Computed values

At the PBEsol level, Y2Zr2O7 (Fd-3m) shows a volume of 12.9 Å³ per atom.
At the SevenNet-0 (machine-learned potential) level, Mg<sub>4</sub>ZnS<sub>4</sub>Se (R3m) shows a volume of 23.2 Å³ per atom.
In the lab, unstrained C18H8N4O2 (C2/m) shows a volume of 10.04 Å³/atom (296 K, diffraction). At the r²SCAN+D3(BJ) level, C<sub>18</sub>H<sub>8</sub>N<sub>4</sub>O<sub>2</sub> (C2/m) (uniaxial [100] strain of +1%) shows a volume of 9.6 Å³ per atom.
According to SCAN, Pb<sub>4</sub>BiSbBr<sub>2</sub> (P2/m) has a volume of 33.6 Å³ per atom.
At the r2SCAN level, BaPtBiO<sub>6</sub> (P312) shows a volume of 16.5 Å³ per atom.
According to HSE06, Ta2W3Mo2 (R-3m) (-2% biaxial strain in the (0001) plane) has a volume of 15.9 Å³ per atom.
According to LDA, FeIn<sub>4</sub> (Im-3m) has a volume of 21.3 Å³ per atom.
According to PBEsol, ZrTiO4 (C2/m) has a volume of 12.8 Å³ per atom.